{"formula": "rhombohedral C2PbSi", "sg": "R3m", "case": "(11-20)-oriented surface, 5.1 Å film", "xc": "PBEsol", "work function [eV]": 4.77}
{"formula": "cubic Mn", "sg": "Fm-3m", "case": "(001)-oriented surface, 10.5 Å film", "xc": "PBEsol", "remark": "doubtful", "work function [eV]": 4.41, "measured": "Mn (bcc): work function = 4.1 eV"}
{"formula": "face-centered tetragonal In", "case": "(001)-oriented surface, 9.2 Å film", "xc": "PBE", "work function [eV]": 3.90, "measured": "In (I4/mmm): work function = 4.12 eV"}
{"formula": "C16 Al2Cu", "case": "(101)-oriented surface, 3.8 Å film", "xc": "PBE", "work function [eV]": 4.44}
{"formula": "ordered Ta0.8Nb0.2C", "case": "film, in (100) orientation,, about 9 Å thick ({211} on the underlying cubic axes)", "xc": "r2SCAN", "work function [eV]": 4.17}
{"formula": "monoclinic Ge2NiPt", "sg": "P2_1/m", "case": "(010)-oriented surface, 3.6 Å film", "xc": "LDA", "work function [eV]": 5.09}
{"formula": "monoclinic FeS4Ti2", "sg": "C2/m", "case": "(001)-oriented surface, 5.1 Å film", "xc": "PBE", "remark": "doubtful", "work function [eV]": 5.11}
{"formula": "tetragonal InLa2Ni2", "sg": "P4/mbm", "case": "(100)-oriented surface, 11.3 Å film", "xc": "r2SCAN", "work function [eV]": 2.58}
{"formula": "HfTaSe4", "sg": "P2/m", "case": "sheet, 2 layers", "xc": "rev-vdW-DF2", "work function [eV]": 4.96}
{"formula": "rhombohedral C", "sg": "R-3m", "case": "isolated sheet, 3 layers", "xc": "rVV10", "remark": "doubtful", "work function [eV]": 4.34, "measured": "C (graphene monolayer, P63/mmc): work function = 4.4 eV (monolayer, UPS)"}
{"formula": "trigonal CdMg2O3", "sg": "P-3m1", "case": "(10-10)-oriented surface, 10.8 Å film", "xc": "PBE+D3", "work function [eV]": 3.73}
{"formula": "ordered ZrS1.5Te0.375Se0.125", "case": "isolated sheet", "xc": "PBEsol", "remark": "doubtful", "work function [eV]": 5.21}
{"formula": "AgInBi", "sg": "Imm2", "case": "(010) surface, 4.2 Å film", "xc": "PBEsol", "work function [eV]": 4.39}
{"formula": "orthorhombic FeNi", "sg": "Cmmm", "case": "(010)-oriented surface, 21.5 Å film", "xc": "PBE", "work function [eV]": 4.61}
{"formula": "Pd4Se", "sg": "P-421c", "case": "(001) surface, 8.5 Å film", "xc": "r2SCAN", "work function [eV]": 4.76}
{"formula": "orthorhombic Al3CoRhRu", "sg": "Amm2", "case": "(010)-oriented surface, 4.1 Å film", "xc": "PBE", "work function [eV]": 4.56}